Computed values

Within DD-r2SCANH, Ag at the Y position (Ag_Y) in Y2C3N6 (#12) (on 1 of 6 sublattice sites) (remark: doubtful: the moment doesn't fit the electron count, so bands are partly filled on this k-mesh) is found to have a computed largest energy gap near the Fermi level of 2.762 eV, a computed occupied-unoccupied gap of 0.000 eV, a total spin magnetic moment of the cell of 1 μB and a highest spin magnetic moment among all atomic sites of 0.217 μB.
Measurements on undoped SrTiO3 (cubic perovskite, Pm-3m) find a band gap of 3.2 eV. Gd at the Sr position (Gd_Sr) in cubic STO (on 1 of 8 sublattice sites) was studied in r2SCAN (remark: doubtful: the cell's symmetry or starting geometry may have kept it from a lower structure), where its computed largest energy gap near the Fermi level equals 2.449 eV.
ZnHg3Te4 (#38) was studied in HSE06, where its computed largest energy gap near the Fermi level equals 0.322 eV and its computed occupied-unoccupied gap equals 0.322 eV.
A neutral Br vacancy (V_Br) in FrHClBr (#6) (32-site supercell) was studied in PBEsol (remark: doubtful), where its computed largest energy gap near the Fermi level equals 2.002 eV.
Within HSE06, vanadium at the Ga position in Ga2S2Te (#109) (on 1 of 12 sublattice sites) (remark: doubtful) is found to have a computed largest energy gap near the Fermi level of 2.004 eV.
Within r2SCAN, a neutral Be vacancy (V_Be) in Cd2BeMgTe4 (#8) (48-site supercell) is found to have a computed largest energy gap near the Fermi level of 1.880 eV and a computed occupied-unoccupied gap of 0.000 eV.
Zn3SSeTe (#6) was studied in HSE06, where its computed largest energy gap near the Fermi level equals 1.976 eV and its computed occupied-unoccupied gap equals 1.976 eV.
A neutral N vacancy (site 1 of 3) in Y2Sc3AlN6 (C2) (48-atom cell) was studied in HSE06, where its computed largest energy gap near the Fermi level equals 0.955 eV and its computed occupied-unoccupied gap equals 0.000 eV.
Experiment gives undoped Li2CoSnS4 (monoclinic, Pc) a band gap of 2.42 eV. Within HSE06, Bi substituting for Co in Li2CoSnS4 (Pc) (1 in 4) is found to have a computed largest energy gap near the Fermi level of 1.521 eV, a computed occupied-unoccupied gap of 0.582 eV, a total spin magnetic moment of the cell of 8 μB and a highest spin magnetic moment among all atomic sites of 2.590 μB.
A neutral Si vacancy (V_Si) in lithium metasilicate (#36) (36-site supercell) was studied in HSEsol, where its computed largest energy gap near the Fermi level equals 4.189 eV, its computed occupied-unoccupied gap equals 1.981 eV, its total spin magnetic moment of the cell equals 2 μB and its highest spin magnetic moment among all atomic sites equals 0.804 μB.
Within PBEsol, a neutral Al vacancy (V_Al) in AlInCu2O4 (#51) (32-site supercell) is found to have a computed largest energy gap near the Fermi level of 0.738 eV and a computed occupied-unoccupied gap of 0.000 eV.
A neutral Ca vacancy (V_Ca) in CaLiCl3 (#161) (40-site supercell) was studied in r2SCAN+rVV10, where its computed largest energy gap near the Fermi level equals 6.319 eV and its computed occupied-unoccupied gap equals 0.000 eV.
Within r2SCAN, Bi substituting for Sn in CoB2SnO6 (R-3) (1 in 4) is found to have a computed largest energy gap near the Fermi level of 1.148 eV and a computed occupied-unoccupied gap of 0.000 eV.
Within GW (G₀W₀@r2SCAN), neutral I on the Cl site (I_Cl) in PdCs2I2Cl4 (#139) (36-site supercell) is found to have a computed largest energy gap near the Fermi level of 1.479 eV and a computed occupied-unoccupied gap of 1.479 eV.
2H-MoS2 (P63/mmc) was studied in rev-vdW-DF2, where its computed largest energy gap near the Fermi level equals 0.857 eV and its computed occupied-unoccupied gap equals 0.857 eV.
Within HSEsol, Se at the O position (Se_O) (site 1 of 2) in ZnCdLa2As2O2 (#115) (on 1 of 16 sublattice sites) is found to have a computed largest energy gap near the Fermi level of 1.529 eV and a computed occupied-unoccupied gap of 1.529 eV.
NiPtTi2Ge2 (#115) was studied in HSE06, where its computed largest energy gap near the Fermi level equals 0.587 eV and its computed occupied-unoccupied gap equals 0.587 eV.
Within r2SCAN, S at the O position (S_O) (next to 2 Bi) in MoBi6O12 (#148) (8.33% S-doped) is found to have a computed largest energy gap near the Fermi level of 1.948 eV and a computed occupied-unoccupied gap of 1.948 eV.
S at the Se position (S_Se) in magnesium indium selenide (#121) (12.5% S-doped) was studied in DD-RSH-CAM (remark: doubtful: differences from other cells or methods may come from unequal k-meshes, smearings or other settings), where its computed largest energy gap near the Fermi level equals 2.458 eV and its computed occupied-unoccupied gap equals 2.458 eV.
Within LDA, N at the O position (N_O) (site 2 of 2) in rhenium dioxide trifluoride (#14) (on 1 of 16 sublattice sites) is found to have a computed largest energy gap near the Fermi level of 2.316 eV and a computed occupied-unoccupied gap of 0.808 eV.
Ga at the Zn position (Ga_Zn) in ZnRb2AsH (#11) (on 1 of 6 sublattice sites) was studied in GW (G₀W₀@r2SCAN), where its computed largest energy gap near the Fermi level equals 1.410 eV and its computed occupied-unoccupied gap equals 1.410 eV.
When undoped Cu3PSe4 (Pmn21) is measured, the band gap is 1.35 eV (optical band gap). A boron-on-copper substitution (site 1 of 2) in enargite-type Cu<sub>3</sub>PSe<sub>4</sub> (on 1 of 12 sublattice sites) was studied in HSE06, where its computed largest energy gap near the Fermi level equals 0.526 eV and its computed occupied-unoccupied gap equals 0.526 eV.
Measurements on undoped AgInS2 (chalcopyrite, I-42d) find a band gap of 1.9 eV (298 K, low-temperature form). Within RS-DDH, Bi at the S position (Bi_S) in chalcopyrite silver indium sulfide (on 1 of 16 sublattice sites) is found to have a computed largest energy gap near the Fermi level of 1.067 eV, a computed occupied-unoccupied gap of 1.067 eV, a total spin magnetic moment of the cell of 1 μB and a highest spin magnetic moment among all atomic sites of 0.318 μB.
The neutral Pb self-interstitial (Pb_i) in PbBa2B6O12 (#148) (42-site supercell) was studied in DD-RSH-CAM, where its computed largest energy gap near the Fermi level equals 2.807 eV and its computed occupied-unoccupied gap equals 2.807 eV.
Within LDA, Sn substituting for Al in CdAlAsSe (R3m) (1 in 7) is found to have a computed largest energy gap near the Fermi level of 0.586 eV and a computed occupied-unoccupied gap of 0.000 eV.
Within r2SCAN+rVV10, SnGe12Si3 (#6) is found to have a computed largest energy gap near the Fermi level of 0.258 eV and a computed occupied-unoccupied gap of 0.258 eV.
Experimentally, Zn0.75Mg0.25S (alloy, P63mc) has a band gap of 3.95 eV (film, 300 K, optical transmission). Within HSE06, Al at the Zn position (Al_Zn) (site 1 of 3) in Zn3MgS4 (#8) (on 1 of 12 sublattice sites) is found to have a computed largest energy gap near the Fermi level of 3.283 eV and a computed occupied-unoccupied gap of 0.000 eV.
In substituting for Ga (next to 3 As and 1 Sb) in Ga5Al2As3Sb4 (Imm2) (1 in 10) was studied in HSE06, where its computed largest energy gap near the Fermi level equals 0.701 eV and its computed occupied-unoccupied gap equals 0.701 eV.
Within HSE06, Zn at the Cu position (Zn_Cu) in CuAg3O2 (#166) (on 1 of 4 sublattice sites) is found to have a computed largest energy gap near the Fermi level of 0.750 eV and a computed occupied-unoccupied gap of 0.000 eV.
Within evGW0@r2SCAN, Hg at the Cd position (Hg_Cd) in CdMgSi2P4 (#82) (on 1 of 4 sublattice sites) is found to have a computed largest energy gap near the Fermi level of 1.998 eV and a computed occupied-unoccupied gap of 1.998 eV.
CN (#58) was studied in HSE06, where its computed largest energy gap near the Fermi level equals 5.225 eV and its computed occupied-unoccupied gap equals 5.225 eV.
Within r2SCAN+D3(BJ)-ATM, Al3B5N5P3 (#1) is found to have a computed largest energy gap near the Fermi level of 0.992 eV and a computed occupied-unoccupied gap of 0.992 eV.